Computed values

Within HSE06, LaAgGa2Al (Imm2) is found to have a density of states within about 0.2 eV of the Fermi level of 0.222 states/eV per atom.
Within OFR2, rock salt calcium selenide (Fm-3m) is found to have a volume of 25.3 Å³/atom.
Within AM05, Ag2TlPO4 (I-42m) is found to have a formation energy of -1.22 eV/atom.
Within PBEsol, Hg3ZnS3Te (R3m) is found to have a shear modulus (Hill average) of 17.30 GPa, a Young's modulus (Hill average) of 47.07 GPa, an elastic constant C11 of 79.29 GPa, an elastic constant C12 of 40.48 GPa, an elastic constant C13 of 42.54 GPa and an elastic constant C33 of 98.82 GPa.
Within PBEsol, CaAuP (P63/mmc) is found to have a volume of 20.3 Å³/atom. In experiments on it, the volume is 20.47 Å³/atom (diffraction).
Within mTASK, InGa2BP4 (R3m) (ε_biax = +1% in the (0001) plane, all other strains zero) is found to have a calculated band gap of 0.75 eV.
Within vdW-DF3-opt1, BaSrBi2O2Se3 (Cm) (remark: doubtful: it includes the strain energy of another functional's geometry) is found to have an energy of mixing from Sr2Bi2O2Se3 and Ba2Bi2O2Se3 in the C2/m structure of 4.546 meV/atom.
Hf5Cd (P4/mmm) (+2% uniaxial strain along [100], other dimensions held) was studied in PBEsol, where its density of states within about 0.2 eV of the Fermi level equals 1.179 states/eV per atom, its energy relative to the unstrained cell equals 4.501 meV/atom and its uniaxial stress, positive in tension equals 3.250 GPa.